## BaSrY2O5 (P-1)
HSEsol results
computed energy gap: 4.47 eV

## C28H20F4N6 (P2_1/m), at 1.5 GPa
HSE06+D3(BJ) results
remark: doubtful: the cell isn't fully relaxed
computed lowest direct bandgap: 0.245 eV
measured: C28H20F4N6 (P21/m) at ambient pressure: optical gap = 0.81 eV (optical charge-transfer band)

## SnSSe (P6_3mc), +3% biaxial strain in the (0001) plane, other dimensions held
r²SCAN+D3(BJ) results
lowest optical-branch frequency at the BZ center (negative for an imaginary mode): 21.79 cm^-1

## Ti6NbAl5 (P2/m), at 16 GPa
r²SCAN results
distance from Nb to its farthest first-shell neighbor: 2.897 Å
volumetric strain: -9.988 %

## Pd2P (Cmc21)
MACE-MPA-0 (machine-learned potential) results
mean atomic volume: 15.0 Å3/atom

## MgHf3C (Pm-3m)
PET-MAD-S 1.6 (machine-learned potential) results
longitudinal sound velocity vl (polycrystalline): 4.780 km/s
transverse wave speed cT in a polycrystalline solid: 2.876 km/s
θD from the mean sound velocity: 358.0 K

## CuMoO4 (Cmcm)
PBEsol results
mean atomic volume: 12.6 Å3/atom
measured: CuMoO4 (P-1): volume = 12.68 Å³/atom (diffraction)

## CdHg2S2Se (C2)
AK13 results
computed energy gap: 1.76 eV

## C7H4Br2O (P2_1/m), +3% biaxial strain in the (010) plane, other dimensions held
rVV10 results
harmonic average of the effective mass of holes over crystal directions: 1.371 m₀
strain-induced change in total energy: 2.434 meV atom⁻¹
mean in-plane stress σ∥ (positive = tensile): 0.905 GPa

## Sb2O2Se (Immm), at 0.5 GPa
HSE06 results
remark: doubtful
computed energy gap: 0.21 eV

## FeSn4 (P4/mcc), +0.5% biaxial strain in the (001) plane
PBEsol+DMFT results
maximum long-time d-shell magnetic moment in the paramagnetic phase: 0.464 μ_B
max. d-shell μ_inst: 1.770 μ_B
mass enhancement m*/m: 1.441

## TaGeAs (P4/nmm)
SCAN results
remark: doubtful: it includes the strain energy of another functional's geometry
ΔHf: -0.36 eV per atom

## BiSbO4 (Cmc2_1)
rSCAN results
harmonic average of the effective mass of holes over crystal directions: 1.767 m₀

## double perovskite Ca2LaNbO6, +1% uniaxial strain along [001]
r²SCAN results
remark: doubtful
harmonic average of the effective mass of holes over crystal directions: 3.331 m₀

## coesite (SiO2)
HSE06 results
computed lowest direct bandgap: 7.842 eV
measured: SiO2 (P42/mnm): optical gap = 8.75 eV (single crystal, 290 K, optical absorption threshold)

## LaVNO (P4/mmm)
HSE06 results
D_calc: 6.164 g/cc
mean nearest-neighbour distance: 2.353 Å
cell parameter a: 3.548 Å
cell length c: 4.705 Å
average distance from the La site to its 6 nearest neighbors: 2.457 Å

## HfS (P6_3/mmc)
LDA results
θD from the mean sound velocity: 413.6 K

## C22H8NiO6S12 (P21/c), at 1.5 GPa
rSCAN results
computed lowest direct bandgap: 0.625 eV

## Nb2PdS4 (C2/m)
LDA results
computed energy gap: 0.00 eV

## CuGa4AlTe8 (P-42m)
evGW0@r²SCAN results
remark: doubtful
computed lowest direct bandgap: 0.790 eV

## SnSi8C (R3m), at 9 GPa
r²SCAN results
mean atomic volume: 17.8 Å3/atom

## BaInVF6 (P3m1), spins 120° spiral
WC results
magnetization M: 0.00 μB per atom

## Sr2SH2 (P-3m1), +6.75% shear strain between [1-100] and [0001]
WC results
onset energy of strong light absorption (abs. coeff. 10/μm): 3.120 eV
optical reflectivity at a wavelength of 589 nm: 15.48 %
refractive index at 589 nm: 2.297
absorption index k at 589 nm: 0.000
refractive index at 193 nm: 1.992
absorption index k at 193 nm: 1.487

## La5Ni2Ag2In2 (Pbam)
PBE results
cell parameter a: 8.309 Å
b-axis lattice constant: 18.39 Å
cell length c: 3.746 Å

## InBAl2N4 (P3m1)
mBJ results
computed energy gap: 1.85 eV

## beta-Li3TaO4 (C2/c), at 2.5 GPa
r²SCAN results
remark: doubtful
harmonic average of the effective mass of holes over crystal directions: 1.824 m₀

## CuInF4 (P-43m), at 4 GPa
rSCAN results
computed energy gap: 0.00 eV

## Sc5Ni (C2/m)
PBEsol results
ΔHf: -0.13 eV per atom

## CoAuCuSn3 (P-3m1)
r²SCAN results
mean atomic volume: 19.1 Å3/atom

## ScAgSn2Se4 (P-1), P-1 order
PBEsol results
remark: doubtful: the gap is so narrow that the bands may be inverted
harmonic average of the effective mass of holes over crystal directions: 0.232 m₀

## Ti4SnSiC2 (P-6m2), -1% uniaxial strain along [11-20]
PBEsol results
D(E) averaged from about 0.2 eV below to about 0.2 eV above EF: 0.398 states/eV per atom
strain-induced change in total energy: 1.074 meV atom⁻¹
σ (uniaxial, tension positive): -2.553 GPa

## B2PAs (R3m), -2.4% biaxial strain in the (10-10) plane
HSE06 results
computed energy gap: 1.47 eV